formula	symmetry	system	experimental value	method	volume per atom [A^3/atom]
Li2CN2	No. 139	-	volume 11.78 Å³/atom (diffraction)	AM05	12.4
Ag2Ga2SeSTe2	No. 5	(001) biaxial strain, ε = +0.5%	-	PBEsol	25.9
CrSe2	No. 205	-	-	HSE06	19.1
AlB2As3	No. 119	-	-	LDA	16.0
Re4S4Te3Se	R3m	-0.5% biaxial strain in the (0001) plane	-	r2SCAN	20.9
Au3AsTe4	No. 121	-	-	HSE06	30.5
ScAgGa	No. 187	uniaxial [1-100] strain of +1.5%	-	HISS	18.7
NaCl-type BaO	-	-	-	HSE06	21.1
Sn2GeSi	R3m	+1.5% biaxial strain in the (0001) plane	-	LDA	28.0
CdSnAsSb	No. 9	-	-	rVV10	33.3
Ba2Rh	No. 186	-	-	BEEF-vdW	44.5
MgCu2SnS4	No. 111	-	-	r2SCAN	20.6
TaTiNb4Si4	No. 83	(001) biaxial strain, ε = +0.5%	-	HSE03	15.6
CsYHgF6	No. 149	uniaxial [0001] strain of +1%	-	PET-MAD-S 1.6 (machine-learned potential)	22.6
Ga3InN4	R3m	-	-	r2SCAN+D3(BJ)-ATM	12.3
Rh3AsP	I212121	-	-	r2SCAN	14.6
AgP3O6	P2/m	-	-	MS-B86bl	15.2
YCuTe2	P-3m1	-	-	SCAN	25.6
NbMo2	No. 65	-	-	PBEsol	16.0
VFeCoSn	No. 216	-	-	PBEsol	13.0
LiNi2As2	No. 69	-	-	r2SCAN	15.1
TiCoAl5	No. 123	-	-	PET-OMat-S (machine-learned potential)	15.4
HfTeH2	No. 166	-	-	optB88-vdW	14.8
PdAu2InSb2	P-4m2	-	-	r2SCAN-L	23.6
La3In2Ga	P-3m1	-	-	mBEEF	28.9
GaS	R-3m	-1.5% uniaxial strain along [0001]	unstrained GaS (P63/mmc): volume 21.57 Å³/atom (diffraction)	LDA	20.6
CrMoNi8	No. 83	-	-	r2SCAN	10.9
W2PtIr	No. 38	-	-	PBEsol	15.0
InGaY2N4	No. 160	-	-	MS0	15.9
In3Pb	No. 221	-	-	r2SCAN	28.0
V4GaSnC2	P-6m2	-	-	HSE12	12.2
Ta5Pt	No. 12	(100) biaxial strain, ε = -0.75%	-	HSE06	17.3